DFT results

hexagonal Ga$_2$Rh$_3$La (P6/mmm) / rev-vdW-DF2 (remark: doubtful) / density of states N(E) averaged over approximately E$_F$ ± 0.2 eV 0.599 states/eV per atom
cubic InZnAuSc (F$\bar{4}$3m) / LDA / density of states N(E) averaged over approximately E$_F$ ± 0.2 eV 0.318 states/eV per atom / mean carrier speed at the Fermi energy 7.818 10⁵ m/s
trigonal Ti$_2$W$_3$NbC$_3$ (P3m1), fixed NbW$_3$Mo$_2$C$_3$ cell / HSE06 / density of states N(E) averaged over approximately E$_F$ ± 0.2 eV 0.302 states/eV per atom
CaF2-type Ga$_2$Pt, ε_[001] = +2%, uniaxial / r2SCAN / density of states N(E) averaged over approximately E$_F$ ± 0.2 eV 0.355 states/eV per atom / mean carrier speed at the Fermi energy 11.22 10⁵ m/s / polarization-averaged intraband plasma energy 8.491 eV / basal-plane Drude plasma energy ħω_p 8.338 eV / c-axis unscreened plasma energy 8.789 eV / (ρλ)_avg over directions 8.111 10⁻¹⁶ Ω m²
orthorhombic AgLiAu$_6$ (Cmmm), ε_[010] = +1.5%, uniaxial / HSE06 / density of states N(E) averaged over approximately E$_F$ ± 0.2 eV 0.232 states/eV per atom / ΔE vs. the undeformed cell 0.432 meV/atom / axial stress under uniaxial loading (tensile positive) 0.315 GPa
hexagonal Al$_3$Pd$_2$Sr (P6/mmm) / LDA / density of states N(E) averaged over approximately E$_F$ ± 0.2 eV 0.608 states/eV per atom
rhombohedral SnZn$_3$ (R$\bar{3}$m) / LDA / density of states N(E) averaged over approximately E$_F$ ± 0.2 eV 0.319 states/eV per atom / mean carrier speed at the Fermi energy 10.88 10⁵ m/s
AuPd (P3m1) / vdW-DF3-opt2 / density of states N(E) averaged over approximately E$_F$ ± 0.2 eV 1.043 states/eV per atom / mean carrier speed at the Fermi energy 3.252 10⁵ m/s
cubic Co$_4$RhTa (F$\bar{4}$3m) / r2SCAN / density of states N(E) averaged over approximately E$_F$ ± 0.2 eV 1.034 states/eV per atom / spin polarisation near the Fermi level -56.01 % / maximum atom-resolved spin moment 1.880 μB
orthorhombic V$_4$WTa (Cmmm) / PBEsol / density of states N(E) averaged over approximately E$_F$ ± 0.2 eV 1.367 states/eV per atom / Voigt–Reuss–Hill shear modulus 45.72 GPa / Young's modulus (Voigt–Reuss–Hill average) 128.1 GPa / polycrystalline Poisson's ratio ν (Hill average) 0.401 / v$_L$ (polycrystal) 4.988 km s⁻¹ / transverse sound velocity v$_t$ of the polycrystalline aggregate 2.027 km s⁻¹
cubic InCuY$_2$ (Fm$\bar{3}$m) / MS0 / density of states N(E) averaged over approximately E$_F$ ± 0.2 eV 0.645 states/eV per atom / mean carrier speed at the Fermi energy 3.250 10⁵ m/s
trigonal Mo$_3$Se$_4$Te$_2$ (P$\bar{3}$m1) / PBEsol / density of states N(E) averaged over approximately E$_F$ ± 0.2 eV 0.333 states/eV per atom
Mn3Pb (P63/mmc) / LDA / density of states N(E) averaged over approximately E$_F$ ± 0.2 eV 1.068 states/eV per atom / spin polarisation near the Fermi level -45.56 % / maximum atom-resolved spin moment 3.624 μB
rhombohedral NbBSe (R$\bar{3}$m) / HISS+SOC / density of states N(E) averaged over approximately E$_F$ ± 0.2 eV 0.160 states/eV per atom
Pt2Mo-type MoNi2 (Immm) / r2SCAN / density of states N(E) averaged over approximately E$_F$ ± 0.2 eV 0.683 states/eV per atom / mean carrier speed at the Fermi energy 3.989 10⁵ m/s
tetragonal PdRhMg$_4$ (P4/mmm) / HSE06 / density of states N(E) averaged over approximately E$_F$ ± 0.2 eV 0.282 states/eV per atom
orthorhombic Sn$_2$Ni$_3$Cu$_3$ (Fmmm), under biaxial strain of +3% in the (100) plane / WC / density of states N(E) averaged over approximately E$_F$ ± 0.2 eV 0.575 states/eV per atom
tetragonal InZnBa$_4$ (P4/mmm), fixed Sr$_4$ZnIn cell / r2SCAN / density of states N(E) averaged over approximately E$_F$ ± 0.2 eV 0.734 states/eV per atom / polarization-averaged intraband plasma energy 3.112 eV / basal-plane Drude plasma energy ħω_p 3.645 eV / c-axis unscreened plasma energy 1.575 eV / (ρλ)_avg over directions 24.72 10⁻¹⁶ Ω m² / in-plane ρλ product 18.18 10⁻¹⁶ Ω m²
ZnAl$_2$B$_6$ (P6/mmm), in the unit cell of MgAl$_2$B$_6$ / TM / density of states N(E) averaged over approximately E$_F$ ± 0.2 eV 0.102 states/eV per atom
Mg2ScSn (P4/mmm), at 6 GPa / PBEsol / density of states N(E) averaged over approximately E$_F$ ± 0.2 eV 0.355 states/eV per atom / mean carrier speed at the Fermi energy 6.531 10⁵ m/s
cubic AlLiIrZr (F$\bar{4}$3m) / HSE06 / density of states N(E) averaged over approximately E$_F$ ± 0.2 eV 0.821 states/eV per atom / mean carrier speed at the Fermi energy 2.884 10⁵ m/s / Voigt–Reuss–Hill shear modulus 66.97 GPa / Young's modulus (Voigt–Reuss–Hill average) 174.7 GPa / second-order elastic constant C$_{11}$ 215.7 GPa / second-order elastic constant C$_{12}$ 115.2 GPa
Fe3Ge (Pm-3m), -3% uniaxial strain along [111] / r2SCAN / density of states N(E) averaged over approximately E$_F$ ± 0.2 eV 0.402 states/eV per atom / mean carrier speed at the Fermi energy 5.127 10⁵ m/s / spin polarisation near the Fermi level 9.66 % / maximum atom-resolved spin moment 2.719 μB / ΔE vs. the undeformed cell 10.36 meV/atom / axial stress under uniaxial loading (tensile positive) -8.882 GPa [experiment: unstrained Fe3Ge (Pm-3m): ordered moment = 2.2 μB (for Fe, by magnetisation measurements)]
trigonal WNbSi$_2$C$_4$ (P3m1) / r2SCAN / density of states N(E) averaged over approximately E$_F$ ± 0.2 eV 0.325 states/eV per atom
orthorhombic W$_2$VC$_2$ (Immm) / PBEsol / density of states N(E) averaged over approximately E$_F$ ± 0.2 eV 0.446 states/eV per atom / Voigt–Reuss–Hill shear modulus 171.4 GPa / Young's modulus (Voigt–Reuss–Hill average) 433.3 GPa / polycrystalline Poisson's ratio ν (Hill average) 0.264 / v$_L$ (polycrystal) 6.317 km s⁻¹ / transverse sound velocity v$_t$ of the polycrystalline aggregate 3.579 km s⁻¹